Be₃CuS₄ (I4̄2m); r2SCAN; largest atomic moment 0.29 μB; magnetisation 0.00 T; size of the spin polarisation at Fermi level 0.00 %; lead of parallel spins over the best other order -8 meV per magnetic atom
double perovskite WMnCa₂O₆; r2SCAN+U; formation energy -2.79 eV per atom
Zr27Ti9BN36 (Cm), no spin; r2SCAN; density 6.77 g/cm³; cohesive energy 6.96 eV/atom; states at Fermi level 0.324 per eV per atom
Lu4TiN5 (Immm); r2SCAN; density 10.94 g/cm³; energy above competing phases 69 meV/atom; cohesive energy 6.57 eV/atom; states at Fermi level 0.20 per eV per atom
Ga₃₅InSe₃₆ (P3m1); HSE06+D3; volume 23.8 Å³ per atom
MoGdO₄F (P2₁/c); PBEsol ΔSCF, scaled to measurement; estimated energy of Ce³⁺'s lowest 4f-5d absorption 3.19 eV
Pb₄Sc₁₀C₃ (I4/mmm); r2SCAN; elongation of the equilibrium shape 1; flatness of the equilibrium shape 2.01; share of the equilibrium shape on its main form of face 52 %; mean surface energy of the equilibrium shape 0.969 J/m²; formation energy of a 5 nm particle -0.612 eV per atom; sphericity of the equilibrium shape 0.79
SnInZr (Cmcm); r2SCAN; mean linear thermal expansion at 300 K in the full quasi-harmonic approximation by r2SCAN 13.5 10⁻⁶/K; share of the positive part of the expansion at 300 K that modes with a negative Grüneisen parameter cancel, by r2SCAN 0.00 %
Al₂Ca₃O₆ (R3̄); a hybrid's calculation of manganese's light (HSE06 ΔSCF on r2SCAN+U's structure, scaled to measurement); energy of Mn²⁺'s emission 1.72 eV
W₂CrAlO₈ (P2/c), neutral Al vacancy; r2SCAN+U; change of the net moment by a vacancy 1 μB
Cu₂SrO₂ (I4₁/amd); r2SCAN+U; magnetic moment 0.00 μB per atom
Cu₃Ho₃Sb₄ (I4̄3d); r2SCAN; density 9.05 g/cm³; energy above competing phases -5 meV/atom
GaNi₈As₂ (Immm); r2SCAN+rVV10; density 9.03 g/cm³; energy above competing phases 33 meV/atom; cohesive energy 4.63 eV/atom; states at Fermi level 0.48 per eV per atom
Rh3Al5 (Cmmm); r2SCAN; root-mean-square Fermi velocity 5.76 10⁵ m/s; plasma frequency along a 3.95 eV; plasma frequency along b 5.38 eV; plasma frequency along c 4.55 eV
Mg₂SrBa₃Si₄O₁₄(001) surface (Cm); G0W0@r2SCAN, with the vacuum from r2SCAN; electron affinity by G0W0 at the most stable face -2.39 eV; ionisation energy by G0W0 at the most stable face 5.17 eV
Cr₃Ti₂Si(101̄2) surface (P6₃/mmc), no spin; r2SCAN; work function 3.92 eV
Bi₂Ca₃Te₆ (R3̄m); r2SCAN; bulk modulus 25 GPa
Sr3Al3Ge2SbO14 (P321); G0W0 with spin-orbit coupling; computed band gap 6.58 eV
BiSbS₃ (Pnma); HSE06; computed least direct gap 1.84 eV
Dy₃NTe₃(111̄) surface (P2₁/c); band alignment in G0W0 (on r2SCAN's bands) (remark: about 0.7 eV less on a face of like energy); limiting barrier from silicon by G0W0 -0.08 eV
ordered Mg₀.₇₅Zn₀.₂₅Te(120) surface (Pmn2₁); r2SCAN+rVV10; surface energy 0.41 J/m²
Mn₅Ge₃ (P6₃/mcm); r2SCAN; volume 14.0 Å³ per atom
zircon-type YAsO₄; the study of doping limits (r2SCAN, against HSE06's band edges); n-type doping limit below the conduction-band bottom 0.58 eV; p-type doping limit above the valence-band top 1.13 eV
MnGe₂O₆ (P4₂/mnm); r2SCAN+U; volume 9.3 Å³ per atom
ordered MoSe₀.₅S₁.₅ (P6₃/mmc); r2SCAN+rVV10; formation energy -0.93 eV per atom
MgK₂Br₄ (I4/mmm); r2SCAN+rVV10; density 3.15 g/cm³; energy above competing phases 37 meV/atom; cohesive energy 3.21 eV/atom
NbLa₂O₅ (C2/m); HSE06; computed least direct gap 1.68 eV; computed band gap with spin-orbit coupling 1.67 eV; density 6.14 g/cm³; energy above competing phases 42 meV/atom
FeTi2O5 (Cmcm), (110) surface; r2SCAN+U; adsorption energy of NH3 on a metal or metalloid ion -1.08 eV
Zn₃Pt₂Y(213̄1) surface (P6/mmm); r2SCAN; surface energy 1.48 J/m²
Ag16Cd8GeSi7S32 (Cm); r2SCANh; computed band gap with spin-orbit coupling 2.12 eV; density 4.56 g/cm³; energy above competing phases 1 meV/atom
Cu₁₆Ni₄₇Y (I4/mmm); r2SCAN (remark: the magnetic order is undecided); magnetic moment 0.39 μB per atom
In₄SbSe₃ (I4/mmm); r2SCAN+rVV10; density 6.69 g/cm³; energy above competing phases 63 meV/atom; cohesive energy 3.16 eV/atom; states at Fermi level 0.34 per eV per atom